Computed values

When Mg2CdHg3O6 in R3 (-1% biaxial strain in the (0001) plane) is calculated with r²SCAN+rVV10, the average volume per atom is 14.8 Å3/atom.
We ran PET-MAD-S 1.6 (machine-learned potential) on kyanite (Al2SiO5) in No. 2 (under uniaxial strain of +3% in the [001] direction) and found that its average volume per atom is 9.3 Å3/atom. In experiments on unstrained Al2SiO5 (P-1), the volume is 9.19 Å³/atom (diffraction).
When NiMo2 in I4/mmm is calculated with PBEsol, the average volume per atom is 13.9 Å3/atom.
When Mo3Ti in No. 65 is calculated with PBEsol, the average volume per atom is 15.4 Å3/atom.
When bcc K is calculated with LDA, the average volume per atom is 67.1 Å3/atom. When it is measured, the volume is 71.77 Å³/atom (66 K, diffraction).
When Al5In3P2Bi2Sb4 in Cm is calculated with PBE, the average volume per atom is 30.8 Å3/atom.
We ran PBEsol on AlIn2P3 in No. 156 and found that its average volume per atom is 23.7 Å3/atom.
We ran GFN1-xTB (tight binding) on SnGe9Si6 in P3m1 and found that its average volume per atom is 23.7 Å3/atom.
When GeSi4C in No. 156 is calculated with vdW-DF-cx, the average volume per atom is 17.6 Å3/atom.
When Cd2HgS2Se in No. 156 is calculated with Stillinger-Weber (force field), the average volume per atom is 25.8 Å3/atom.
We ran LDA on Hg3SeTe2 in No. 156 (under uniaxial strain of -2.4% in the [0001] direction) and found that its average volume per atom is 31.7 Å3/atom.
We ran PBE on Ru5Hf in No. 216 and found that its average volume per atom is 15.5 Å3/atom.